Compound & Symmetry & System & observed & Method & Remark & Volume [Å³ per atom] \\
\hline
tantalum ditelluride & P6_3/mmc & - & TaTe2 (C2/m): volume 26.32 Å³/atom (diffraction) & LDA & - & 25.1 \\
SnPb3Ge4 & P-43m & - & - & r²SCAN & - & 31.3 \\
LiAuMoCl6 & R3 & - & - & rev-vdW-DF2 & - & 22.4 \\
HfNiGeSi & Pm & ε_biax = -2.4% in the (001) plane & - & PET-OMat-S (machine-learned potential) & - & 15.3 \\
SnSi2O6 & C222 & external pressure of 10 GPa & - & PBE & - & 13.9 \\
GeSi3 & P3m1 & uniaxially strained by +0.8% along [0001] & - & GFN1-xTB (tight binding) & - & 22.7 \\
Ag3In3Sb2 & Pmm2 & at 4 GPa & - & PBE & - & 22.7 \\
stannite Cu2CoSiS4 & - & ε_biax = +0.8% in the (001) plane & unstrained Cu2CoSiS4 (I-42m): volume 17.87 Å³/atom (diffraction) & r²SCAN & - & 17.6 \\
In4Sb3P & P-43m & uniaxially strained by +1.5% along [110] & - & PBEsol & - & 32.7 \\
GaSnB2 & R-3m & external pressure of 7.5 GPa & - & PBE & - & 12.9 \\
ZrGeSi2O8 & C2/m & ε_biax = +0.8% in the (001) plane & - & rigid-ion Morse (force field) & - & 9.7 \\
Pt3Ni3P2 & P-4m2 & - & - & vdW-DF-C09 & - & 12.8 \\
Mg6As2BiSb & Aem2 & - & - & SevenNet-l3i5 (machine-learned potential) & - & 27.4 \\
WMoCSi & P3m1 & -2% biaxial strain in the (0001) plane & - & PBEsol & - & 12.0 \\
Ba2SrCaTi4O12 & I4/mmm & ε_biax = -1% in the (110) plane & - & LDA & - & 11.6 \\
HfSn3S3Se5 & P3m1 & - & - & rev-vdW-DF2 & - & 24.8 \\
TiW & Pm-3m & ε_biax = +1% in the (001) plane & - & PBEsol & - & 15.6 \\
MnCoNi2 & Pmmm & uniaxially strained by -3.6% along [100] & - & MEAM (force field) & - & 11.2 \\
cubic indium arsenide & F-43m & ε_biax = +2.25% in the (110) plane & unstrained InAs (F-43m): volume 27.79 Å³/atom (diffraction) & GFN1-xTB (tight binding) & - & 28.8 \\
AuAg2Cl3 & Cmcm & - & - & SevenNet-0 (machine-learned potential) & doubtful: it relaxed to a cell whose proportions differ from the given one's by over 8% & 23.3 \\
CoAl & Cm & - & - & SevenNet-0 (machine-learned potential) & - & 12.2 \\
TaNbN & P4/nmm & ε_biax = -1% in the (110) plane & - & PBEsol & - & 12.7 \\
tetragonal CsO2 & I4/mmm & at 1 GPa & CsO2 (I4/mmm) at ambient pressure: volume 24.55 Å³/atom (diffraction) & PBEsol & - & 21.2 \\
cesium silver antimony chloride double perovskite & Fm-3m & ε_biax = +3% in the (001) plane & unstrained Cs2AgSbCl6 (Fm-3m): volume 30.32 Å³/atom (213 K, diffraction) & PBE & - & 33.3 \\
LiZnP & F-43m & - & volume 16.08 Å³/atom (diffraction) & r2SCAN+rVV10 & - & 15.4 \\
GaAl3O6 & R-3 & ε_biax = -1% in the (0001) plane & - & PBE & - & 9.4 \\
Zn2HfSnO6 & P21/c & - & - & PBEsol & - & 11.1 \\
lutetium tantalate & P-4m2 & - & LuTaO4 (P2/c): volume 11.92 Å³/atom (diffraction) & PBE & - & 11.5 \\
Li2PtGa & F-43m & - & volume 13.97 Å³/atom (diffraction) & PBE & - & 14.1 \\
Co4Ni3Cu & Pmmm & uniaxially strained by -3% along [010] & - & LDA & - & 10.1 \\
W2Mo3N5 & P-6m2 & -1.6% biaxial strain in the (0001) plane & - & PET-MAD-S 1.6 (machine-learned potential) & - & 9.9 \\
FeCo6Ni & Pm & - & - & PBEsol & - & 10.5 \\